We ran HSE06 on IrDySi3 (space group No. 107) (uniaxial [100] strain of +2%, laterally clamped) and found that its computed band-gap energy is 0.00 eV.
When In2ZnPt (space group No. 194) is calculated with HSE06, the computed band-gap energy is 0.00 eV.
When Al2GaP2Sb (space group No. 119) (-2.4% uniaxial strain parallel to [001]) is calculated with DD-RSH-CAM, the computed band-gap energy is 1.59 eV.
We ran HSE06 on NiCoCa2N2 (space group No. 47) and found that its computed band-gap energy is 0.00 eV.
When Ga2S3 (space group No. 44) (biaxially strained by +1% in the (001) plane) is calculated with SCAN+rVV10, the computed band-gap energy is 1.90 eV. In experiments on unstrained Ga2S3 (monoclinic, Cc), the band gap is 3.05 eV (single crystal, 300 K, thermoreflectance).
When InCuTe2 (space group No. 8) is calculated with HSE06, the computed band-gap energy is 0.00 eV. When InCuTe2 (I-42d) is measured, the band gap is 0.95 eV.
We ran LDA (VWN) on Pb2ZnZr (space group No. 123) (at 1.5 gigapascals) and found that its computed band-gap energy is 0.00 eV.
We ran HSE06 on CdMgSeS (space group No. 1) and found that its computed band-gap energy is 2.42 eV.
We ran HISS on TlSbCl6 (space group C2/m) and found that its computed band-gap energy is 3.45 eV.
We ran PBE0+SOC on AlGaB2Sb4 (space group No. 25) (biaxially strained by +3% in the (001) plane) and found that its computed band-gap energy is 0.91 eV.
We ran PBEsol0 on GaIn5P5As (space group No. 156) (biaxially strained by -2% in the (11-20) plane) and found that its computed band-gap energy is 1.52 eV.
When Ga3PdPt2Mg3 (space group No. 189) is calculated with HSE06, the computed band-gap energy is 0.00 eV.
When SnSrK2S4 (space group No. 121) (biaxially strained by -4.5% in the (001) plane) is calculated with DD-PBE0, the computed band-gap energy is 3.94 eV.
We ran r2SCAN on AlTi4SiC2 (space group No. 187) and found that its computed band-gap energy is 0.00 eV.
When Cs2VOF5 (space group I4mm) is calculated with DD-RSH-CAM+SOC, the computed band-gap energy is 8.68 eV.
When zinc-blende AlN (biaxially strained by -1.5% in the (001) plane) is calculated with HSE06, the computed band-gap energy is 4.56 eV. Experimentally, unstrained AlN (zinc blende, F-43m) has a band gap of 5.34 eV (indirect).
We ran HSE06 on Heusler SnRu2Zr (remark: doubtful) and found that its computed band-gap energy is 0.51 eV.
We ran AM05 on PtRh3B4 (space group No. 21) and found that its computed band-gap energy is 0.00 eV.
We ran HISS on Mo2Ti2GeSi (space group No. 99) (in the unit cell of Ti2V2GeSi) and found that its computed band-gap energy is 0.00 eV.
We ran B3PW91 on LuCsSe2 (space group No. 194) and found that its computed band-gap energy is 3.12 eV.
When ScInCl4Br2 (space group C2) is calculated with r2SCAN+D3(BJ), the computed band-gap energy is 3.49 eV.
We ran PBEsol on In2Ga3AlP6 (space group Pmm2) (on the lattice of In2Ga3AlAs6) and found that its computed band-gap energy is 0.57 eV.
We ran HSE06+D3(BJ) on 2H-TaS2 (biaxially strained by +3% in the (0001) plane) and found that its computed band-gap energy is 0.00 eV.
We ran HSEsol on TeO2 (space group C2/c) and found that its computed band-gap energy is 3.35 eV. When TeO2 (amorphous) is measured, the optical gap is 3.79 eV (bulk glass).
We ran HSE06 on TiHfCN (space group No. 51) and found that its computed band-gap energy is 0.00 eV.
When Al8PAs7 (space group No. 160) is calculated with LDA, the computed band-gap energy is 1.47 eV.
We ran revTPSS on AuCsS (space group No. 63) and found that its computed band-gap energy is 1.95 eV.
We ran HSE06 on Ag2Cd2In2TeSe5 (space group P1) and found that its computed band-gap energy is 0.76 eV.
We ran HSEsol on Hg2ZnAu6Pt3 (space group No. 35) (biaxially strained by +1% in the (100) plane) and found that its computed band-gap energy is 0.00 eV.
When BiCuSeO (space group P4/nmm) (+1.5% biaxial strain in the (001) plane) is calculated with r2SCAN0 (remark: doubtful), the computed band-gap energy is 1.95 eV. Measurements on unstrained BiCuSeO (tetragonal ZrCuSiAs type, P4/nmm) find a band gap of 0.8 eV (powder, 300 K, UV-Vis diffuse reflectance).
When Mg2NaCsSb2 (space group No. 99) is calculated with PBEsol+D3(BJ), the computed band-gap energy is 0.81 eV.
When HfSiGe2O8 (space group No. 65) (in the unit cell of HfTiGe2O8) is calculated with HSE06, the computed band-gap energy is 3.58 eV.